First-principles data

Compound, Space group, Case, Theory, Remark, Result, experimental value
LiBr, -, 2D sheet, HSE06@PBE, -, calculated E_gap 6.46 eV, -
FePd, R-3m, -, r2SCAN meta-GGA, -, N(E) within ~0.2 eV of EF 0.861 states/eV per atom; mean Fermi speed 3.943 10⁵ m/s; spin polarization near the Fermi level -68.86 %; maximum spin magnetic moment on a single atom 3.171 μB, "FePd (CuAu type, P4/mmm): ordered moment = 2.9 μB (for Fe, ordered state)"
rock salt NaCl, "Fm-3m, no. 225", -, r2SCAN meta-GGA, -, calculated minimum vertical band gap 6.061 eV, band gap = 8.8 eV (cubic)
Pt3Al, "Pm-3m, no. 221", -, MACE-MPA-0 (machine-learned potential), -, bulk modulus B0 234 GPa, -
ordered Cd0.4Mg0.6Se0.4Te0.6, "Cm, no. 8", -, r2SCAN meta-GGA, -, average distance from the Mg site to its 4 nearest neighbors 2.724 Å, -
TaNb2N3, "Cm, no. 8", "-2.4% biaxial strain in the (001) plane, other dimensions held", DFT (PBEsol), -, N(E) within ~0.2 eV of EF 0.093 states/eV per atom; energy difference ΔE with respect to the unstrained lattice 35.14 meV/atom; ⟨σ∥⟩ (tension positive) -22.99 GPa, -
V6PtPd, "P4/mmm, no. 123", +1% biaxial strain in the (001) plane, DFT (PBE), -, mean atomic volume 14.0 Å³/atom, -
Hf3ZrO8, P1, "+1.5% biaxial strain in the (001) plane, other dimensions held", DFT (PBE), -, hole effective mass (harmonic mean over directions) 1.836 m₀; energy difference ΔE with respect to the unstrained lattice 7.557 meV/atom; ⟨σ∥⟩ (tension positive) 7.378 GPa, -
Ti2CTe2, "I4/mmm, no. 139", -, DFT-LDA, -, C33 48.69 GPa; C44 21.71 GPa; isotropic Poisson ratio (VRH) 0.276, -
PbBi2HfO6, "R3, no. 146", on the lattice of PbBi2TiO6, DFT-LDA, doubtful, electron effective mass m* 0.96 m₀, -
ordered ZnS0.5Se0.5, "P3m1, no. 156", +1% biaxial strain in the (0001) plane, DFT (PBEsol), -, electron effective mass m* 0.13 m₀, -
body-centered cubic V, -, -, DFT (PBEsol), -, mean atomic volume 13.1 Å³/atom, volume = 13.88 Å³/atom (diffraction)